Simulation summary

We ran DFT (PBE) on tetragonal In4Sb2AsP [P-42m] (remark: doubtful) and found that its elastic-constant Debye temperature TD is 200.3 K.
We ran r2SCAN meta-GGA on a neutral Nb vacancy (site 6 of 8) in Nb4CP3 [P3m1] (48-atom cell) and found that its avg. 1NN radial relaxation around the defect (+ outward, − inward) is -0.187 Å and its maximum host-atom displacement Δr_max is 0.218 Å.
When the (001) face of rock-salt scandium monophosphide (15.9 Å thick) is calculated with BLYP, the work function φ is 4.16 eV.
We ran DFT (PBE) on Br substituting for Se (site 1 of 3) in PdTeSe [P3m1] (1 in 12) and found that its density of states N(E) averaged over approximately EF ± 0.4 eV is 0.479 states/eV per atom.
We ran RPBE on the (110) surface of zinc-blende CdSe [F-43m] (8.6 Å film) and found that its calculated energy gap is 1.50 eV. Experimentally, bulk CdSe (sphalerite, F-43m) has a band gap of 1.7 eV (300 K, direct).
We ran PET-OMat-S (machine-learned potential) on neutral Ru_Cu in tetragonal RuCuAl4 [I422] (supercell size: 24 atoms, reference: pure elements) and found that its formation energy E_f is -0.40 eV.
We ran DFT (PBEsol) on the (0001) face of α-quartz germanium(IV) oxide (13.3 Å thick) and found that its E_vac − E_CBM is 5.06 eV.
We ran DFT (PBEsol) on As_Se (site 2 of 2) in monoclinic elemental selenium (Se) [C2] (biaxial ε∥ = +2% on (11-20), doping level 1/24) and found that its a-axis lattice constant is 7.172 Å, its lattice constant b is 3.959 Å, its c-axis length is 5.238 Å, its average distance from the dopant site to its 2 nearest neighbors is 2.528 Å and its volume change per atom is 0.403 %.
When a freestanding sheet of alpha-germanium(II) selenide (4-layer stack) is calculated with DFT-LDA, the IP is 4.79 eV. As measured, GeSe (orthorhombic (GeS-type, Pnma)) has an ionisation energy of 5.47 eV (photoemission).
We ran DFT (PBE) on a neutral Co vacancy in CoNiSi4 [R-3m] (24-atom cell) and found that its density of states N(E) averaged over approximately EF ± 0.4 eV is 0.269 states/eV per atom.
We ran rVV10 on a freestanding sheet of r-boron nitride (1L) and found that its directionally averaged hole effective mass (harmonic mean) is 0.653 m0.
When FeCo2Ni3Pd2 [Pm] is calculated with vdW-DF-cx, the density of states N(E) averaged over approximately EF ± 0.4 eV is 1.129 states/eV per atom, the spin polarization P close to the Fermi level is -62.48 % and the maximum site-projected spin moment is 2.821 μ_B.
When tetragonal Y2PtZn [P4/mmm] is calculated with r2SCAN+D3(BJ)-ATM+SOC, the density of states N(E) averaged over approximately EF ± 0.4 eV is 0.540 states/eV per atom.
We ran DFT-LDA on the (11-20) surface of RuNiAl6 [P-6m2] (6.3 Å film) and found that its work function φ is 4.65 eV.
We ran DFT (PBEsol) on neutral V_Mg (site 2 of 3) in monoclinic ordered Mg0.5Zn0.5O [Cm] (36-site supercell) and found that its avg. 1NN radial relaxation around the defect (+ outward, − inward) is 0.238 Å and its maximum host-atom displacement Δr_max is 0.339 Å.
We ran DFT (PBE) on the (110) surface of NaCr2S4 [P2/m] (11.9 Å film) and found that its net magnetization is 0.71 μ_B/atom.
We ran PET-OMat-S (machine-learned potential) on neutral V_P in chalcopyrite-type zinc germanium diphosphide (supercell size: 32 atoms, reference: pure elements) and found that its formation energy E_f is 1.86 eV.
We ran DFT (PBEsol) on Sb substituting for Ge (site 1 of 12) in Ge6Si [P1] (1 in 24) (remark: doubtful) and found that its substitution energy E_sub is 0.74 eV.
When a freestanding sheet of δ-gallium monoselenide (4-layer stack) is calculated with r2SCAN+D3(BJ), the IP is 5.48 eV. Experiment gives GaSe (P-6m2) an ionisation energy of 5.4 eV (ultraviolet photoemission in ultrahigh vacuum).
We ran r2SCAN meta-GGA on the (110) face of cubic PbGe [F-43m] (6.8 Å thick) and found that its work function φ is 4.74 eV.
We ran non-SCC DFTB (tight binding) on the (11-20) face of rhombohedral carborundum (SiC) [R-3m] (4.6 Å thick) and found that its surface energy γ is 2.61 J/m^2. As measured, SiC (phase not stated) has a mean surface energy of 2.8 J/m² (ceramic).
When the (001) face of orthorhombic nickel monogermanide [Pnma] (8.6 Å thick) is calculated with DFT-LDA (remark: doubtful: it includes the strain energy of another functional's geometry), the surface energy γ is 1.94 J/m^2.
When Ga substituting for In in ZnCdIn4O8 [I-4m2] (1 in 8) is calculated with HSE06@PBE, the calculated largest Eg near the Fermi energy is 2.629 eV and the calculated E_LUMO − E_HOMO is 2.629 eV.
When the (100) face of monoclinic ZrTa2C3 [P2_1/m] (16.6 Å thick) is calculated with DFT (PBEsol), the surface energy γ is 3.47 J/m^2.